| Formula | Symmetry | System | Theory | Remark | Result | measured |
|---|---|---|---|---|---|---|
| Na2TiO3 | C2/c, #15 | -0.5% axial strain in the [001] direction | r2SCAN0 | - | calculated bandgap 6.1 eV | - |
| barium peroxide (BaO2) | I41/amd, #141 | - | MACE-MPA-0 (machine-learned potential) | - | E_form -1.2 eV/atom | BaO2 (I4/mmm): formation enthalpy -634.2 kJ/mol (298 K, Kubaschewski thermochemical tables) |
| CoAgSb4 | P21/c | - | PBE | - | DOS within ~0.4 eV of EF 0.535 states/eV per atom | - |
| cubic barium titanate | Pm-3m, #221 | -0.8% (001) biaxial strain | r2SCANh | - | calculated bandgap 3.0 eV | unstrained BaTiO3 (Pm-3m): band gap 3.41 eV (thermal gap from high-temperature equilibrium conductivity (above 600 C), conductivity minimum vs PO2) |
| In2SeS | - | nanosheet | r2SCAN | without LO-TO splitting | highest Γ-point phonon frequency 275 cm⁻¹ | - |
| vanadium disulfide (VS2) | P-3m1, #164 | - | LDA | - | atomic volume 15 Å3/atom | - |
| gallium(II) sulfide (GaS) | - | nanosheet | GLLB-SC | - | calculated bandgap 3.6 eV | - |
| TiSiO4 | Cmmm | - | rigid-ion Morse (force field) | - | lowest zone-center optical phonon frequency (negative if imaginary) 38.51 cm⁻¹ | - |
| WReSe4 | P-6m2, #187 | - | LAK | - | calculated bandgap 0.0 eV | - |
| CdHgZnTe3 | Imm2, #44 | -1.5% (001) biaxial strain | r2SCAN | - | longest Te bond length in the first coordination shell 2.825 Å; strain along the (001) plane normal 1.878 % | - |
| LiLu4AlTe8 | F-43m, #216 | - | PBE | doubtful: it includes the strain energy of another functional's geometry | E_form -1.1 eV/atom | - |
| Mn2FeSi | Fm-3m, #225 | - | PBE | not the ground state | atomic volume 11 Å3/atom | - |